Simulation summary

## Ga2AlN3 (P-3m1), 3 GPa
LDA results
calculated band gap: 1.35 eV
observed: Ga2AlN3 (alloy, P63mc): band gap = 4.09 eV (film, photoluminescence peak)

## K2LiVS4 (Fddd)
PBEsol+U results
calculated band gap: 1.78 eV

## ordered Hf0.25Ti0.75O2 (C2/m), under +2.4% shear between [001] and [010]
HSE06 results
calculated band gap: 3.40 eV

## Cu2InGaO4 (C2/m), -2% uniaxial strain parallel to [001]
r2SCAN results
calculated band gap: 0.84 eV

## LiAsF6 (lithium hexafluoroarsenate(V)) (R-3)
HSE06@PBE results
calculated band gap: 7.81 eV

## ZrPtS2Se2, free-standing 2D crystal
optB88-vdW results
calculated band gap: 0.58 eV

## Mg6ZnO7 (R-3m), -1% uniaxial strain parallel to [11-20]
MS2 results
calculated band gap: 3.77 eV

## Ce3ZrO8 (C2/m), +1.5% isotropic strain within the (100) plane
PBEsol results
calculated band gap: 1.97 eV

## MnSnN2 (C2/m), (010) plane strained biaxially by +2.4%, remaining dimensions unchanged
PBE results
calculated band gap: 0.00 eV

## La3ScBr3 (Pm-3m)
PBEsol results
calculated band gap: 0.00 eV

## ZnTe (zinc telluride), -1.5% isotropic strain within the (001) plane
PBE results
calculated band gap: 1.12 eV
observed: unstrained ZnTe (F-43m): band gap = 2.26 eV (bulk)

## RhCo5Al6 (P4/mmm)
PBEsol results
calculated band gap: 0.00 eV

## InAlAsP (Pmm2), +2% uniaxial strain along [100], other dimensions held
GW (G0W0 from PBE) results
calculated band gap: 1.45 eV

## Ag2S (disilver sulfide) (Cmcm), -0.5% isotropic strain within the (001) plane
RPBE results
calculated band gap: 1.29 eV
observed: unstrained Ag2S (low-temperature monoclinic, P21/c): band gap = 1.0 eV (298 K)

## S (Pm-3m)
PBE+D4 results
calculated band gap: 0.00 eV
observed: S (Fddd): band gap = 2.5 eV

## FeNiB2 (Amm2), uniaxially strained by +2% along [010], zero transverse strain
vdW-DF-C09 results
calculated band gap: 0.00 eV